Calculated properties

GGA-PBEsol gives BaGeO3 in R-3 (-0.5% biaxial strain in the (11-20) plane) a volume per atom of 13.9 Å3/atom. GGA-PBEsol predicts that Sc2PbTiO6 in #146 (+1.2% biaxial strain in the (0001) plane) has a volume per atom of 12.4 Å3/atom. rMS-RPBEl gives Hf2InAlC in #123 a volume per atom of 16.9 Å3/atom. MACE-MPA-0+D3(BJ) (machine-learned potential) predicts that Ba3HfZrSnO9 in #156 has a volume per atom of 14.7 Å3/atom. HSE gives Cs2AgAuTe2 in #38 a volume per atom of 37.6 Å3/atom. OFR2 gives Cu3Al in I4/mmm a volume per atom of 11.9 Å3/atom. GGA-PBEsol predicts that defect stannite ZnIn2Se4 in I-42m has a volume per atom of 26.6 Å3/atom. In the lab, ZnIn2Se4 (I-4) shows a volume of 26.60 Å³/atom (diffraction). HSE predicts that Au3AsS4 in Pmn21 (remark: doubtful: it relaxed to a cell whose proportions differ from the given one's by over 8%) has a volume per atom of 28.6 Å3/atom.